| formula | space group | case | functional | result | measured |
|---|---|---|---|---|---|
| LuCo<sub>3</sub>B<sub>2</sub> | P6/mmm | - | BLYP | spin moment per Co atom 0.00 Bohr magnetons | - |
| ZrSeS | P3m1 | on the r2SCAN+rVV10 structure | evGW0 | computed electronic band gap 1.68 eV | ZrSeS (alloy, P-3m1): band gap = 1.32 eV (optical absorption) |